First-principles data

formula; symmetry; case; method; theoretical smallest direct gap [eV]; measured
Cu2WS2Se2; No. 35; atomically thin sheet, 2 layers thick; HSE06; 2.287; -
ordered CdS0.25Se0.75; No. 8; -; PBE; 0.587; -
GeBi2Te4; No. 166; atomically thin sheet, 1 ML; HSE06; 1.510; bulk GeBi2Te4 (R-3m): band gap 0.2 eV
Pb4SnSe5; No. 139; (110)-oriented surface, film 12.1 angstroms in thickness; LDA; 0.605; -